- VSe₂I₂ (C2/m): r2SCAN+rVV10 average volume per atom 29.4 Å3/atom
- Ba3GaS4Cl (Pnma): r2SCAN+rVV10 average volume per atom 27.4 Å3/atom; vs measured: volume = 27.44 Å³/atom (153 K, diffraction)
- KNi₂TeO₆ (P312): GGA-PBE average volume per atom 15.2 Å3/atom
- Pt₆Ga₂Al₇ (R3̄): r²SCAN average volume per atom 16.0 Å3/atom
- RaBaPb (Pnma): r2SCAN+rVV10 average volume per atom 46.1 Å3/atom
- La2Lu2TeSe5 (Cm): optB86b-vdW average volume per atom 27.3 Å3/atom
- BaSn₂As₂ (P3̄m1): HSE average volume per atom 31.6 Å3/atom
- monoclinic AlNbO4 (C2/m): r2SCANh average volume per atom 11.7 Å3/atom